[TM] NiAl in P-3m1, #164: density of states within about 0.4 eV of the Fermi energy = 1.120 states/eV per atom
[HSEsol] KZrTe2 in R3m, #160: density of states within about 0.4 eV of the Fermi energy = 0.421 states/eV per atom
[sX-LDA] InGa2AlO6(001) slab in C2/c, #15, film 10.4 angstroms in thickness: valence band maximum below the vacuum level = 8.0 eV
[r²SCAN] HfTiZr4Ga4 in P4/m, #83: magnetic moment = 0.4 μ_B/atom
[SOGGA] SrPd2Ga(10-10) slab in P63/mmc, #194, film 11.3 angstroms in thickness: electron work function = 3.3 eV
[PBEsol] CeY3Ag8In4 in Pm-3m, #221: average volume per atom = 21 Å3/atom
[GW (G₀W₀@r²SCAN)] delafossite YCuO2 in R-3m, #166, Si_O, 12.5% Si doping: calculated widest band gap in the vicinity of the Fermi level = 0.926 eV, calculated electronic gap between occupied and empty levels = 0.926 eV; vs experimental value: undoped YCuO2 (phase not stated): optical gap 3.5 eV
[PBEsol] PuSb in Fm-3m: average volume per atom = 29 Å3/atom; vs experimental value: volume 30.39 Å³/atom (diffraction)
[r²SCAN] LaBS3 in P21/m, (100) surface, 15.1 Å film: surface energy = 0.3 J m-2
[r²SCAN] Ru2CoNiAl4 in Cmmm, #65: average volume per atom = 12 Å3/atom
[PET-OMat-S (machine-learned potential)] Sc4Pd4SnPb in P4/m, #83: incompressibility = 93 GPa
[r²SCAN] BaIrP in Cmce, #64: density of states within about 0.4 eV of the Fermi energy = 0.434 states/eV per atom
[HSE06] Sr2AgAuO4 in C2/m, #12, neutral F_i, supercell of 24 atoms: calculated widest band gap in the vicinity of the Fermi level = 1.933 eV, calculated electronic gap between occupied and empty levels = 0.000 eV, maximum spin magnetic moment on a single atom = 0.138 Bohr magnetons
[PBEsol] MgCd4Te5 in R3m, #160 (remark: without LO-TO splitting): highest phonon wavenumber at q = 0 (without LO–TO splitting) = 261 cm⁻¹
[PBEsol] In6Ga in C2/m, #12, Cd_In (next to 2 Ga and 10 In), 1/24 substitution: substitutional energy = 0.2 eV
[PBEsol+DMFT] Ir4Co6NiPtAl4 in Fmmm: maximum long-time d-shell magnetic moment in the paramagnetic phase = 0.634 Bohr magnetons, largest instantaneous d-shell moment m_inst = 1.567 Bohr magnetons, mass enhancement factor = 1.683